DFT results

Compound, Symmetry, System, Functional, Result, measured
TaMo2W3, P4/mmm, -, optB88-vdW, mean density of states in a window of roughly ±0.2 eV centred on E_F 0.477 states/eV per atom, -
SrZrAu₂, P4/mmm, at the lattice parameters of SrZrPt₂, HSE, mean density of states in a window of roughly ±0.2 eV centred on E_F 0.642 states/eV per atom; mean Fermi velocity ⟨v_F⟩ 4.920 10⁵ m/s, -
Zn₃SnTe₄, I-42m, -, PET-OMAD-S (machine-learned potential), volume per atom 32 Å³/atom, -
MgCdVO₄, Cm, -, HSE, volume per atom 12 Å³/atom, -
SnSi3, Cm, "+3% biaxial strain in the (001) plane, other dimensions held", r2SCAN-L, E_strained − E_unstrained 21.57 meV per atom; average of the two in-plane principal stresses (tension taken as positive) 4.821 GPa, -
ZnSe, P6₂22, -, vdW-DF3-opt1, max. Γ phonon freq. (computed cell) 235.0 cm^-1, -
AgInSb, Fmmm, -, MACE-MPA-0 (machine-learned potential), volume per atom 24 Å³/atom, -
seifertite (SiO₂), -, -, r²SCAN, volume per atom 8 Å³/atom, SiO2 (P3221): volume 12.54 Å³/atom (diffraction)